First-principles data

Crystal  Space group  System  Theory  Remark  net magnetization [μ_B/atom]  measured
Co3NiSi2  Pm  -  SCAN  -  0.37  -
VTeSe  P3m1  2D sheet, 1L  LDA  -  0.22  -
body-centered cubic Co  -  -  PBEsol  -  1.71  saturation moment per atom 1.41 μB (bcc)
Fe$_2$Ni  Immm  -  PBE  -  1.96  -
B20 MnSi  -  -  AM05  -  0.44  saturation moment per atom 0.2 μB (cubic B20, single crystal, SQUID magnetometry)
NiGaS$_2$Cl$_2$  -  2D sheet  PBEsol  -  0.01  -
L12 Fe$_3$Ni  -  -  PBE  -  2.07  -
Heusler MnCo2Si  Fm-3m  (110) surface, 5.9 Å film  PBE  -  1.07  -
IrCo$_6$ (100) surface  C2/m  film 4.1 angstroms in thickness  PBEsol  -  1.53  -
fcc Ni  -  -  PBEsol  -  0.64  saturation moment per atom 0.616 μB (extrapolated to 0 K)
NiCu$_2$  -  thin (010)-oriented layer, roughly 7 Å in thickness, outermost Cu sites occupied by Ag  PBE  -  0.04  -
Fe2PtNi9  P-3m1  -  PBE  -  0.98  -
Co$_2$Pd  P$\bar{3}$m1  -  r²SCAN  -  1.36  -
TiMo$_3$CN$_3$  P3m1  -  PBEsol  -  0.07  -
Sc2BiTiO6  R3  -  WC  -  0.09  -
FeNi4  Immm  -  vdW-DF-cx  -  0.98  FeNi4 (fcc, Fm-3m): saturation moment per atom 1 μB (0 K)
CrSBr  Pmmn  2D sheet, thickness of 2 layers  SCAN  -  1.00  -
CsVBr3  P63/mmc  (11-20) surface, 7.5 Å film  SCAN  not the ground state  0.60  -
NiFe (10$\bar{1}$0) surface  R$\bar{3}$m  film 5.7 angstroms in thickness  PBEsol  -  1.72  -
WCoCuAl  P4mm  (110) surface, 5.9 Å film  PBEsol  -  0.21  -
VCl$_3$  -  2D sheet  WC  -  0.50  -
B2 SiCo  -  -  PBE  -  0.31  -
CrAu$_4$ (110) surface  I4/m  film 13.8 angstroms in thickness  PBE  -  0.81  -
FeNiZnSn (110) surface  P4mm  film 8.6 angstroms in thickness  PBE  -  0.67  -